Simulation summary

Nb2P3Ta (space group Cm) (Cm site ordering, fraction of unlike pairs = 42%) was studied in PET-OMat-S (machine-learned potential), where its atomic volume equals 16 Å³/atom. PdNi3Si4 (space group Pm) (+3% biaxial strain in the (001) plane) was studied in GFN1-xTB (tight binding) (remark: doubtful: it relaxed to a cell whose proportions differ from the given one's by over 8%), where its atomic volume equals 15 Å³/atom. Mo2N (space group R-3m) (-2.25% biaxial strain in the (0001) plane) was studied in PET-OMat-S (machine-learned potential), where its atomic volume equals 12 Å³/atom. Measurements on unstrained Mo2N (I41/amd) find a volume of 11.76 Å³/atom (diffraction). Bi2O3 (bismuth oxide) (space group Fd-3m) (+0.5% equibiaxial strain in (111)) was studied in PET-OMAD-S+D3(BJ) (machine-learned potential), where its atomic volume equals 17 Å³/atom. In the lab, unstrained Bi2O3 (P-421c) shows a volume of 16.88 Å³/atom (diffraction). Within PBE+U, AsF3Ni3O4 (space group R3) is found to have an atomic volume of 15 Å³/atom. Within DFT (LDA), GeTa (space group F-43m) is found to have an atomic volume of 24 Å³/atom. C2Mo3N2Zr (space group P-3m1) was studied in DFT-PBEsol, where its atomic volume equals 11 Å³/atom. Within DFT-r2SCAN, GaN6Sc5 (space group P-6m2) (+3% axial strain in the [0001] direction) is found to have an atomic volume of 13 Å³/atom. Within DFT (LDA), GaAl3B2N6 (space group P3m1) is found to have an atomic volume of 9 Å³/atom. Within rev-vdW-DF2, PbZrO3 (lead zirconate) (space group P4mm) is found to have an atomic volume of 15 Å³/atom. In the lab, PbZrO3 (Pbam) shows a volume of 14.25 Å³/atom (300 K, diffraction). Ge4Si3Sn (space group P1) (Cm site ordering, fraction of unlike pairs = 42%) was studied in MACE-MPA-0 (machine-learned potential), where its atomic volume equals 23 Å³/atom. Within DFT-PBEsol, Co3Ge2Hf3Si (space group P-62m) is found to have an atomic volume of 14 Å³/atom. AgAuBr5Li3 (space group Imm2) was studied in PBE+D3(BJ), where its atomic volume equals 21 Å³/atom. Within DFT-PBEsol, AlNTi2 (space group P63/mmc) (+1% equibiaxial strain in (10-10)) is found to have an atomic volume of 13 Å³/atom. EuF2S2Zr (space group P4mm) was studied in DFT-PBEsol, where its atomic volume equals 15 Å³/atom. Within DFT (LDA), GeSb2Te4 (space group R3m) is found to have an atomic volume of 30 Å³/atom.